r²SCAN run on Mg4Zn3O7(41-50) slab (P6_3, hexagonal) finished: specific surface energy = 1.4 J/m2
r²SCAN+rVV10 run on TaVO4(102) slab (P2_12_12, orthorhombic) finished: specific surface energy = 1.5 J/m2
r²SCAN+rVV10 run on MoAlSi (Fdd2, orthorhombic) finished: formation energy per atom = -0.4 eV per atom
rev-vdW-DF2 run on hafnium triselenide (HfSe3) (Pbcn, orthorhombic) finished: formation energy per atom = -1.0 eV per atom
LDA run on KLiSn2 (I41/acd) finished: mass per unit volume = 3.60 g cm⁻³, formation energy ΔEcp relative to the most competing phases = 101 meV/atom
r²SCAN+rVV10 run on Ba5W4O15 (P-3m1, trigonal) (remark: the magnetic order is undecided) finished: maximum local magnetic moment = 0.05 Bohr magnetons, magnetic polarization J = 0.01 T, absolute value of the spin polarization at EF = 0.00 %, energy change from FM to the most stable non-FM ordering = 0.0 meV per magnetic atom
HSE06 run on BiGaTeO6 (P312) finished: formation energy per atom = -1.3 eV per atom
r²SCAN run on Hf5SiN3 (P3m1, trigonal) finished: total magnetic moment per atom = 0.0 μB/atom
r²SCAN run on pyrochlore Cd2Ir2O7 finished: mass per unit volume = 9.24 g cm⁻³, formation energy ΔEcp relative to the most competing phases = -68 meV/atom, cohesion energy = 4.34 eV per atom, total density of states (TDOS) at EF = 0.45 per eV per atom
r²SCAN run on BiGeTaO6(0001) slab (P312, trigonal), another termination (remark: may be polar) finished: specific surface energy = 2.1 J/m2
PBEsol run on Ca3Ga2Ge3O12 (Ia-3d) finished: average volume per atom = 11 A^3/atom; vs measured: volume = 11.51 Å³/atom (300 K, diffraction)
r²SCAN run on Hf3O (Cmmm, orthorhombic) finished: formation energy per atom = -1.4 eV per atom
r²SCAN run on caesium iodate (CsIO3) (R3m, rhombohedral) finished: modulus of rigidity = 14 GPa, E-modulus = 36 GPa
r²SCAN run on Rh2CuBi6 (Cm, monoclinic) finished: mass per unit volume = 10.94 g cm⁻³, formation energy ΔEcp relative to the most competing phases = 99 meV/atom, cohesion energy = 3.22 eV per atom, total density of states (TDOS) at EF = 0.47 per eV per atom
HSE06 run on yttrium cyanamide (Y2(CN2)3) (R-3c, rhombohedral) finished: total magnetic moment per atom = 0.0 μB/atom
r²SCAN+rVV10 run on manganese(IV) oxide (MnO2) (Pnma, orthorhombic) finished: modulus of rigidity = 89 GPa, E-modulus = 233 GPa
r²SCAN run on Be2GaGe2N5 (C222_1, orthorhombic) finished: formation energy per atom = -0.7 eV per atom
r²SCAN run on Ca6MgGa5 (Cmmm, orthorhombic) finished: average vacancy-set energy = 0.27 eV
r²SCAN+rVV10 run on gallium sesquitelluride (Ga2Te3) (P4_2/mnm, tetragonal) finished: calculated band gap = 0.8 eV; vs measured: Ga2Te3 (sphalerite, F-43m): band gap = 1.35 eV (298 K)
r²SCAN+rVV10 run on PbVO3(OH) (P-1, triclinic) finished: modulus of rigidity = 13 GPa, E-modulus = 32 GPa
r²SCAN run on Zr36O37 (Amm2) finished: modulus of rigidity = 127 GPa, E-modulus = 317 GPa
r²SCAN run on RhPtP(110) slab (F-43m, cubic) finished: vacuum work function = 5.0 eV
r²SCAN run on Re3Ge7 (Cmcm, orthorhombic) finished: mass per unit volume = 10.98 g cm⁻³, formation energy ΔEcp relative to the most competing phases = 31 meV/atom, cohesion energy = 4.95 eV per atom, total density of states (TDOS) at EF = 0.16 per eV per atom
HSE06 run on chalcopyrite lithium indium ditelluride finished: calculated band gap = 2.3 eV; vs measured: band gap = 1.5 eV (tetragonal, direct)